compound, symmetry, case, functional, remark, computed direct band gap [eV], expt.
GeSi2, Cm, -0.8% uniaxial strain along [010], GFN1-xTB (tight binding), doubtful: the gap is so narrow that the bands may be crossed or inverted, 0.448, -
Ga4Se3S, P3m1, -, HSE06@PBE, -, 1.639, -
InAlO3, R32, on the lattice of InGaO3, HSE, -, 4.012, -
Ga3B2NP4, R3m, applied [0001]–[11-20] shear of +4.5%, r²SCAN, doubtful: the gap is so narrow that the bands may be crossed or inverted, 0.037, -
molybdenum diselenide, -, freestanding sheet, HSE, -, 2.065, -
α-cristobalite-like carbon dioxide, -, -, HSE06@PBE, -, 9.201, -
aluminum antimonate, P3_121, -, LAK, -, 3.441, -
wurtzite lithium fluoride, P6_3mc, -, GW (G0W0 from PBE), -, 12.15, "LiF (NaCl structure, Fm-3m): band gap = 13.6 eV"
GeSiO4, C2, -3.6% biaxial strain in the (001) plane, HSE06@PBE, -, 6.192, -
MoWS4, P-6m2, "biaxial ε_∥ = -1%, (0001) plane", PBE0@PBE, -, 3.063, "unstrained Mo0.5W0.5S2 (alloy, P63/mmc): smallest direct gap = 1.86 eV (300 K, A exciton transition energy, exciton binding not added)"
calcite-type aluminum orthoborate, -, "biaxial ε_∥ = -3%, (0001) plane", HSE06@PBE, -, 8.148, -
Na3BaLuSe4, P-43m, under uniaxial strain of +1.5% in the [001] direction, GGA-PBEsol, -, 2.420, -
Rb2PdC2, P-3m1, "(0001) plane strained biaxially by +1.5%, remaining dimensions unchanged", r²SCAN, -, 1.633, "unstrained Rb2PdC2 (P-3m1): smallest direct gap = 2.77 eV (powder, diffuse reflectance)"
MgB2C2, Pnnm, -, rSCAN, -, 2.076, -
M'-yttrium tantalate, P2/c, under uniaxial strain of +2% in the [010] direction, GGA-PBEsol, -, 4.343, unstrained YTaO4 (C2/c): band gap = 5.0 eV (transmittance)
LiCa3MgB3N6, R-3m, -, HSE, -, 3.811, -
GeSi5C6, P3m1, -, PBE0@PBE, -, 4.777, -
caesium hexafluorosilicate, Fm-3m, -, HSE06@PBE, -, 9.383, -
LiBiWO6, Imma, -, HSE06@PBE, -, 2.910, -
Hf2ZrTiO8, P-42m, "biaxial ε_∥ = +1.2%, (001) plane", HSEsol, -, 5.090, -
Sc2GaAlS6, R3, -, LDA, -, 1.751, -
alpha-gallium orthoarsenate, -, "biaxial ε_∥ = -3%, (11-20) plane", PBE0@PBE, -, 5.737, -
dicopper oxide, Pn-3m, -, r2SCAN+D3(BJ), -, 0.801, band gap = 2.2 eV (cuprite)
K2Au2I3Br3, Fmm2, on the lattice of K2Au2I3Cl3, HSE, -, 0.683, -
Sb2Se2Te, R-3m, under uniaxial strain of -1.5% in the [1-100] direction, GW (G0W0 from PBE), -, 0.299, -
CsRb3Se6, Cm, "biaxial ε_∥ = -4.5%, (001) plane", revPBE, -, 0.836, -
bismuth trisulfide, -, "freestanding sheet, lattice parameters set to Bi2Se3 values", HSE06@PBE, -, 2.013, -
K2NaGaAs2, Ibam, "(001) plane strained biaxially by -3%, remaining dimensions unchanged", PBE0@PBE, -, 2.562, -
Li2TaNbO6, Fm-3m, -, PBE0@PBE, -, 4.511, -
Sc2GaY3N6, Cm, -, LDA, -, 0.782, -
SnSSe, -, freestanding sheet, GGA-PBE, -, 1.361, -
Cu3Al3N2F6, P-4m2, at 8 GPa, r2SCAN+rVV10, -, 0.336, -